We ran PBEsol on HSE06 bands with spin–orbit coupling on AlBNP [P3m1] and found that its μh,ab (300 K) is 252.9 cm² V⁻¹ s⁻¹, its out-of-plane (c-axis) hole mobility at 300 K is 47.50 cm² V⁻¹ s⁻¹, its hole mobility parallel to the applied stress at 300 K is 252.9 cm² V⁻¹ s⁻¹ and its mean hole mobility transverse to the applied stress at 300 K is 150.2 cm² V⁻¹ s⁻¹. We ran DFT (r2SCAN) on CNNaO [R3m] ((0001) biaxial strain, ε = -1%) and found that its cell volume per atom is 13.6 A^3/atom. Experiment gives unstrained CNNaO (R3m) a volume of 13.93 Å³/atom (diffraction).